First-principles data

| crystal | symmetry | observed | functional | V/N [A^3/atom] |
|---|---|---|---|---|
| ZrTa3Si2Ge2 | Fmmm | - | PBE | 17.0 |
| Hf2Se3S | P-3m1 | - | rev-vdW-DF2 | 24.5 |
| GaAlN2 | P3m1 | - | PET-MAD-S 1.6 (machine-learned potential) | 10.9 |
| BaSrSb6 | P4/mmm | - | MACE-MPA-0 (machine-learned potential) | 30.6 |
| MgZnO2 | R3m | - | rigid-ion Morse (force field) | 11.9 |
| SnGe2Si7C2 | Cm | - | GFN1-xTB (tight binding) | 18.6 |
| silicon(IV) oxide | I-4 | SiO2 (P3121): volume 12.58 Å³/atom (diffraction) | PBE | 16.5 |
| ZrTi2N3 | I4/mmm | - | PET-MAD-S 1.6 (machine-learned potential) | 10.6 |